DFT results

Crystal & Space group & System & lab value & Functional & Remark & Result \\
\hline
HgZn2 & Cmcm & - & - & r2SCAN+rVV10, from the Fermi surface & - & mean plasma frequency 7.47 eV \\
triclinic Ti3Po2O10 & P-1 & - & - & DFT-HSE06 & - & electronic permittivity 5.81; lowest optical vibration at Γ 62 cm⁻¹; highest vibration at Γ, with the longitudinal shift 844 cm⁻¹ \\
hexagonal ErInO3 & - & - & - & DFT-r2SCAN & 4f moments left out & net moment 0.00 μB per atom \\
BaGa2Si4 & Cmc21 & - & - & DFT-r2SCAN & - & shear modulus 60 GPa; Young's modulus 141 GPa \\
monoclinic Cu2BeSiSe4 & Pc & - & - & DFT-r2SCAN & - & rise of the highest Raman-active line for 1% of linear compression 22.2 cm⁻¹ \\
orthorhombic Ca2ZnAs2 & Cmc2_1 & - & - & DFT-r2SCAN & - & density 4.14 g/cm³; energy above competing phases -69 meV/atom; cohesive energy 3.44 eV/atom \\
beta-NaGaO2 & - & temperature: 300 & - & DFT-r2SCAN & - & lattice thermal conductivity in its best direction at 300 K by the Boltzmann equation in r2SCAN 10.42 W/(m K); mean lattice thermal conductivity with one isotope of each element at 300 K by the Boltzmann equation in r2SCAN 9.32 W/(m K); share of the heat-carrying phonons' scattering that is by four-phonon collisions at 300 K by the Boltzmann equation in r2SCAN 8.2 %; free path beyond which half of the heat is carried at 300 K by the Boltzmann equation in r2SCAN 51.3 nm; lattice thermal conductivity along a at 300 K by the Boltzmann equation in r2SCAN 7.84 W/(m K); lattice thermal conductivity along b at 300 K by the Boltzmann equation in r2SCAN 10.42 W/(m K) \\
tetragonal InTa(CN2)F4 & I-4m2 & - & - & DFT-HSE06 & - & computed band gap 3.76 eV \\
rhombohedral NiCuAl3Ge & R3m & - & - & DFT-r2SCAN & - & net moment 0.00 μB per atom \\
IrPTe & Pbca & - & - & DFT-r2SCAN & - & lattice thermal conductivity in its best direction at 300 K by the Boltzmann equation in r2SCAN 29.70 W/(m K); rise in the lattice thermal conductivity in r2SCAN at 300 K with one isotope of each element 7.6 % \\
WMoS4 & P-6m2 & - & WMoS4 (alloy, P63/mmc): band gap = 1.4 eV (photoluminescence at ambient conditions) & HSE06+D3 & - & computed band gap 1.24 eV \\
monoclinic KTl2Pt2Ir3Te10 & C2/m & temperature: 300 & - & DFT-HSE06 & - & share of the heat-carrying phonons' scattering that is by four-phonon collisions at 300 K by the Boltzmann equation in HSE06 26.1 %; free path beyond which half of the heat is carried at 300 K by the Boltzmann equation in HSE06 3.6 nm \\